Simulation summary

Formula  Space group  System  Method  Remark  Volume [Å³/atom]  measured
GaAl3As4  P-3m1  -  MS-B86bl  -  18.5  -
PbCdAg2Te4  No. 121  -  r2SCAN  -  34.8  -
ZrCo2Ge2  No. 139  -  r2SCAN+rVV10  -  14.2  -
Ag2CsCl2I  No. 11  -  MACE-MPA-0 (machine-learned potential)  -  36.1  -
PdMoNb2  No. 123  -  PET-MAD-S 1.6 (machine-learned potential)  -  16.7  -
ordered Mg0.25Zn0.75O  No. 115  -  revTPSS  -  12.0  -
Pb3Zn2S2Te3  Cm  -  rev-vdW-DF2  -  31.6  -
BeO  No. 87  (001) plane strained biaxially by +1.5%  Tersoff (force field)  -  9.5  unstrained BeO (P63mc): volume = 6.90 Å³/atom (diffraction)
Ni5Ag  Cmmm  -  r2SCAN+rVV10  -  11.5  -
ZnSnSeTe  No. 6  -  r2SCAN  -  30.9  -
Lu2Ba3Se6  No. 139  -  r2SCAN-L  -  32.9  -
Au2Ga2TeSe3  C2  -  r2SCAN  -  25.7  -
NaMgAu2In2  P-3m1  -  r2SCAN+SOC  -  20.8  -
Mg2YSi2  P4/mmm  -  PET-OMAD-S (machine-learned potential)  -  19.7  -
YHOSe  P21/m  -4.5% biaxial strain in the (001) plane  r2SCAN  -  15.9  -
SnGe8Pb3  No. 25  external pressure of 0.5 GPa  SevenNet-0 (machine-learned potential)  doubtful: it relaxed to a cell whose proportions differ from the given one's by over 8%  29.1  -
LuNi4Sn  Cmmm  -  PBEsol  -  14.5  LuNi4Sn (F-43m): volume = 14.18 Å³/atom (diffraction)
Sc3NbO  Pm-3m  -  r2SCAN+rVV10  -  17.2  -
SnZnCu2S2Te2  No. 42  external pressure of 4 GPa  AM05  -  22.3  -
B5N4P  Imm2  -  r2SCAN  -  7.0  -
Al2Ba2Se5  No. 164  -  vdW-DF3-opt1  -  30.1  -
ordered Hf0.5Zr0.25Ti0.25N  No. 99  -  HSE06  -  11.2  -
RhNiBaGe2  No. 119  -  PBEsol  -  20.1  -
AlPdCaSi2  No. 119  -  AM05  -  17.3  -